Simulation summary

When NaSrAt3 (P63/mmc, #194) (at 3 gigapascals) is calculated with r²SCAN, the cell volume per atom is 44.1 Å3/atom.
We ran r²SCAN on RbF2 (I4/mmm) (+2% uniaxial strain along [100]) and found that its cell volume per atom is 18.8 Å3/atom.
When Zn2GeO4 (Cmmm, #65) is calculated with TPSS, the cell volume per atom is 10.7 Å3/atom. Experiment gives Zn2GeO4 (R-3) a volume of 13.41 Å³/atom (diffraction).
When Ga5PAs4 (I-4, #82) is calculated with MACE-MPA-0 (machine-learned potential), the cell volume per atom is 23.0 Å3/atom.
We ran PET-MAD-S 1.6 (machine-learned potential) on NbWRuC3 (Amm2, #38) and found that its cell volume per atom is 10.6 Å3/atom.
We ran optB86b-vdW on MoAs (P-6m2) (-1% uniaxial strain along [0001]) and found that its cell volume per atom is 16.2 Å3/atom.
When Al4AsP3 (Amm2, #38) is calculated with GGA-PBEsol, the cell volume per atom is 21.0 Å3/atom.
We ran GGA-PBEsol on YScAl2N4 (R3m, #160) (ε_biax = -1.6% in the (10-10) plane) and found that its cell volume per atom is 10.3 Å3/atom.
When WAs (P4/nmm, #129) is calculated with r2SCAN-L, the cell volume per atom is 16.0 Å3/atom.
We ran OFR2 on IrRh (P-6m2, #187) and found that its cell volume per atom is 13.9 Å3/atom.
When RbAuTe (P63/mmc, #194) is calculated with PBEsol+D3(BJ), the cell volume per atom is 30.7 Å3/atom. As measured, it has a volume of 32.81 Å³/atom (diffraction).
When PbZn3TeSe3 (Pm, #6) is calculated with BEEF-vdW, the cell volume per atom is 28.8 Å3/atom.